Task: estimate the r²SCAN result for La2TiZnAs2O2 in P-4m2.
Answer: calculated bandgap 0.00 eV

Q: What does LDA give for Cs3Cl2Br in P-3m1?
A: The calculated bandgap is 4.10 eV.

Q: What does MS-PBEl give for UIrSi3 in I4mm?
A: The calculated bandgap is 0.00 eV.
Experiment gives it a band gap of 0 eV (a metal, no gap).

Q: What does HSEsol give for MnFe4(001) in Fmmm (9.9 Å slab)?
A: The calculated bandgap is 0.00 eV.

Q: What does HSE06 give for LiSrBi(100) in P4/nmm (7.2 Å slab)?
A: The calculated bandgap is 0.92 eV.

Task: estimate the HSE06 result for Pd2AuTe6(10-10) in P-31m (12.3 Å slab).
Answer: calculated bandgap 0.00 eV

Q: What does LDA give for CsLiPbSe2(110) in C2/m (8.6 Å slab)?
A: The calculated bandgap is 2.02 eV.

Q: What does SOGGA give for SrAg2GaSi(100) in I4mm (6.7 Å slab)?
A: The calculated bandgap is 0.00 eV.

Task: estimate the TPSS result for scandium vanadate in Cmcm.
Answer: calculated bandgap 3.31 eV
As measured, ScVO4 (I41/amd) has an optical gap of 3.49 eV (77 K, lowest band of the luminescence excitation spectrum).

Task: estimate the HISS result for the (010) surface of Mg2GeSiN4 in Pmn21 (11.4 Å film).
Answer: calculated bandgap 3.84 eV

Q: What does LDA give for HfAu2Zn(110) in Fm-3m (6.9 Å slab)?
A: The calculated bandgap is 0.00 eV.

Q: What does PBEsol+DMFT give for IrRh2S8 in P-1?
A: The calculated bandgap is 0.00 eV.

Task: estimate the r²SCAN+D3(BJ) result for the (11-20) surface of Cd4ZnSSe4 in R3m (8.4 Å film).
Answer: calculated bandgap 1.91 eV

Task: estimate the HISS result for Cs2LiSb(010) in Cmcm (8.7 Å slab).
Answer: calculated bandgap 0.74 eV

Q: What does HISS give for the (101) surface of NbIr in P4/mmm (4.6 Å film)?
A: The calculated bandgap is 0.00 eV.
Measurements on bulk NbIr (phase not stated) find a band gap of 0 eV (a metal, no gap).

Task: estimate the HSE12+SOC result for Pb3CdS4(100) in Imm2 (8.1 Å slab).
Answer: calculated bandgap 2.26 eV